{"formula": "NbHf2TiO8", "sg": "Cmmm", "case": "neutral V_O defect (next to 2 Hf and 1 Ti), 24-atom supercell, referenced to the pure elements", "xc": "SevenNet-l3i5+D3(BJ) (machine-learned potential)", "E_f [eV]": 6.64}
{"formula": "ZnCs2Cl4F", "sg": "P4/mmm", "xc": "PBEsol", "remark": "doubtful: the cell and its end members may not have kept one structure", "excess enthalpy over a mechanical mixture of P4/mmm Cs2ZnF5 and P4/mmm Cs2ZnCl5 [meV atom⁻¹]": 22.30}
{"formula": "Rh7In3", "sg": "C2/m", "case": "(110) surface, 7.7 Å film", "xc": "vdW-DF-cx", "calculated E_gap [eV]": 0.00}
{"formula": "ordered In0.4Ga0.6P0.2As0.8", "sg": "Cm", "case": "neutral V_As defect (next to 2 Ga and 2 In), 30-site supercell", "xc": "r²SCAN", "calculated widest band gap in the vicinity of the Fermi level [eV]": 0.327, "calculated energy of the lowest unoccupied state relative to the highest occupied state [eV]": 0.000}
{"formula": "MgAg2SiTe4", "sg": "I-42m", "xc": "PBEsol", "remark": "doubtful", "static dielectric constant ε0": 12.1}
{"formula": "BaCuBiTe3", "sg": "P21/m", "case": "(010) surface, 4.4 Å film", "xc": "PBEsol", "specific surface energy [J m-2]": 0.35}
{"formula": "ScYSe2", "sg": "P4/mmm", "case": "neutral Se_Sc defect, 32-site supercell", "xc": "PBEsol", "average DOS within approximately ±0.4 eV of the Fermi level [states/eV per atom]": 0.510}
{"formula": "FePd2Cu", "sg": "I4/mmm", "case": "(100) surface, 9.7 Å film", "xc": "LDA", "remark": "doubtful: it includes the strain energy of another functional's geometry", "specific surface energy [J m-2]": 2.24}
{"formula": "Sr2AsPF2", "sg": "Pm", "xc": "optB88-vdW", "remark": "doubtful: it includes the strain energy of another functional's geometry", "excess enthalpy over a mechanical mixture of Cmcm SrAsF and Cmcm SrPF [meV atom⁻¹]": 10.74}
{"formula": "Mg2CdTeO6", "sg": "R3", "case": "neutral Mg vacancy (site 2 of 2), 40-atom cell, from the pure elements", "xc": "PET-OMat-S (machine-learned potential)", "E_f [eV]": 8.27}
{"formula": "SnAlIr2Fe12", "sg": "P2/m", "xc": "PBEsol", "volume per atom [Å³/atom]": 12.2}
{"formula": "LaZnAl2Si", "sg": "I4mm", "xc": "optB88-vdW", "average DOS within approximately ±0.4 eV of the Fermi level [states/eV per atom]": 0.456}
{"formula": "HgS", "sg": "P42/mnm", "case": "(100) surface, 14.3 Å film", "xc": "PBEsol", "specific surface energy [J m-2]": 0.14}
{"formula": "AuCu2Ag4In2", "sg": "Cm", "xc": "LDA", "average DOS within approximately ±0.4 eV of the Fermi level [states/eV per atom]": 0.275, "excess enthalpy over a mechanical mixture of C2/m AuAg6In2 and C2/m AuCu6In2 [meV atom⁻¹]": 39.10}
{"formula": "GaMnNi2", "sg": "I4/mmm", "case": "(100) surface plane, thickness t = 3.7 Å", "xc": "r²SCAN", "average DOS within approximately ±0.2 eV of the Fermi level [states/eV per atom]": 0.572, "spin polarisation of the electronic states near the Fermi level [%]": -9.20, "maximum spin magnetic moment on a single atom [μ_B]": 4.119}
{"formula": "MoHfN2", "sg": "P-6m2", "xc": "PET-MAD-S 1.6 (machine-learned potential)", "shear modulus (VRH average) [GPa]": 24.92, "Young's modulus (Voigt–Reuss–Hill average) [GPa]": 71.83, "elastic stiffness constant C11 [GPa]": 286.3, "elastic stiffness constant C12 [GPa]": 268.3, "elastic stiffness constant C13 [GPa]": 85.09, "elastic stiffness constant C33 [GPa]": 391.6}
{"formula": "InIr4Se8", "sg": "F-43m", "case": "(001) surface plane, thickness t = 15.9 Å", "xc": "r²SCAN", "average DOS within approximately ±0.2 eV of the Fermi level [states/eV per atom]": 0.490}
{"formula": "CdK2Cl4", "sg": "C2/m", "case": "(100) surface plane, thickness t = 5.7 Å", "xc": "LDA", "remark": "doubtful: it includes the strain energy of another functional's geometry", "specific surface energy [J m-2]": 0.26}
{"formula": "TaSi6C7", "sg": "R3m", "case": "N_C defect (site 2 of 7), dopant: N, 4.76%", "xc": "r²SCAN", "remark": "doubtful: the average over energy may be far from the value at the Fermi level itself, and can even change the other way", "average DOS within approximately ±0.4 eV of the Fermi level [states/eV per atom]": 0.125}
{"formula": "AlCuNiNb", "sg": "F-43m", "case": "(110) surface plane, thickness t = 10.6 Å", "xc": "PBEsol", "work function φ [eV]": 4.74}
{"formula": "Al2In4P3As3", "sg": "P3m1", "case": "neutral In_P defect (site 1 of 3), 48-site supercell", "xc": "LDA", "maximum spin magnetic moment on a single atom [μ_B]": 0.000}
{"formula": "TiSi5C6", "sg": "R3", "case": "In_Ti defect, 1 out of 4", "xc": "HSE06", "calculated widest band gap in the vicinity of the Fermi level [eV]": 1.935, "calculated energy of the lowest unoccupied state relative to the highest occupied state [eV]": 0.607, "total spin moment ms of the cell [μ_B]": 1, "maximum spin magnetic moment on a single atom [μ_B]": 0.236}
{"formula": "ordered Sb2Se0.5Te2.5", "sg": "P2/m", "case": "2D sheet, 2-layer slab", "xc": "rev-vdW-DF2", "calculated minimum direct band gap [eV]": 0.438}
{"formula": "InZn3Ag3", "sg": "P63/m", "case": "neutral V_Ag defect, 28-atom supercell, referenced to the pure elements", "xc": "r2SCAN+D3(BJ)+SOC", "remark": "doubtful: it includes the strain energy of another functional's geometry", "E_f [eV]": 0.70}
{"formula": "MgSr2S3", "sg": "P-3m1", "case": "(10-10) surface plane, thickness t = 7.0 Å", "xc": "HSE06", "CBM depth below vacuum [eV]": 2.34}
{"formula": "perovskite IrSrO3", "case": "(100) surface plane, thickness t = 5.6 Å", "xc": "PBEsol", "work function φ [eV]": 4.34, "experimental value": "IrSrO3 (orthorhombic perovskite, Pnma): work function 5.3 eV (film, XPS secondary electron cut-off)"}
{"formula": "La2MgGe2", "sg": "P4/mbm", "case": "neutral La_Mg defect, 30-atom supercell, referenced to the pure elements", "xc": "MACE-MPA-0 (machine-learned potential)", "E_f [eV]": 0.58}
{"formula": "HfPdCuSi2", "sg": "I-4m2", "xc": "HSE06", "remark": "doubtful: it includes the strain energy of another functional's geometry", "formation energy [eV atom⁻¹]": -0.67}
{"formula": "CrV", "sg": "Fd-3m", "case": "(111) surface plane, thickness t = 16.6 Å", "xc": "r²SCAN", "mean nearest-neighbor separation [Å]": 2.414, "film thickness t from the outermost nuclear positions [Å]": 15.26, "minimum atomic pair distance r_min [Å]": 2.181}
{"formula": "Al2SiS", "sg": "I-42d", "case": "(110) surface plane, thickness t = 11.7 Å", "xc": "HISS", "calculated minimum direct band gap [eV]": 1.473}
{"formula": "ZnHgCd4Te6", "sg": "Cm", "case": "neutral V_Te defect (site 4 of 6), 36-site supercell", "xc": "HSE06", "calculated widest band gap in the vicinity of the Fermi level [eV]": 1.396, "calculated energy of the lowest unoccupied state relative to the highest occupied state [eV]": 1.396}
{"formula": "ordered PdGe0.5Si0.5", "sg": "P4mm", "case": "(110) surface plane, thickness t = 14.5 Å", "xc": "r²SCAN", "remark": "doubtful", "work function φ [eV]": 4.70}